When Te (P3121) is measured, the volume is 33.99 Å³/atom (diffraction). PBEsol gives Te (Pmc21) (remark: doubtful) a cell volume per atom of 31 Å³/atom.